First-principles data

At the DFT-PBEsol level, Cl substituting for N in Zr2CN (space group R-3m) (1 in 7) shows an energy of substitution of 2.86 eV. According to PET-OMat-S (machine-learned potential), the Sb_Se defect in trigonal Se (space group P3_221) (1 in 27) (remark: doubtful: it includes the strain energy of another functional's geometry) has an energy of substitution of -0.26 eV. According to DFT-PBE, a (001) slab of cubic TaC (6.7 Å film) has an E_vac − EF of 3.52 eV. Experiment gives it a work function of 4.3 eV ((001) face, experiment quoted from Aizawa). According to DFT-PBEsol, a (100) slab of Ru2PAs (space group Pmn2_1) (4.8 Å film) has a N(E) within ~0.2 eV of EF of 1.028 states/eV per atom. At the DFT-r2SCAN level, zinc-blende SiGe (space group F-43m) shows a speed of sound (longitudinal, polycrystalline) of 6.573 km s⁻¹, a shear sound speed (polycrystalline) of 4.035 km s⁻¹ and a θD^el of 478.2 K. According to BLYP, MnPtSb (space group F-43m) has a magnetic moment per atom of 1.34 μB/atom. Measurements on MnPtSb (F-43m) find a saturation moment per atom of 1.33 μB (C1_b half-Heusler). According to DFT-PBEsol, Au has a lattice parameter along the a axis of 4.076 Å. In the lab, Au (Fm-3m) shows a = 4.078 Å (fcc, 298 K). At the r²SCAN+rVV10 level, SnGe3 (space group R3m) shows a N(E) within ~0.2 eV of EF of 0.049 states/eV per atom. At the DFT-PBE level, NiFe (space group P4mm) shows a mean atomic volume of 11.3 A^3/atom. As measured, NiFe (P4/mmm) has a volume of 11.49 Å³/atom (diffraction). According to r²SCAN+rVV10, the Sb_W defect (site 2 of 2) in NbW2MoSe8 (space group Pmm2) (1 in 4) (remark: doubtful: it includes the strain energy of another functional's geometry) has an energy of substitution of 3.45 eV. According to DFT-PBEsol, a (11-20) slab of PdNiSi (space group P3m1) (5.9 Å film) has an E_vac − EF of 4.78 eV. At the HSE06@PBE level, a (100) slab of LiBGeO4 (space group I-4) (6.8 Å film) shows a calculated lowest direct band-gap energy E_dir of 5.121 eV.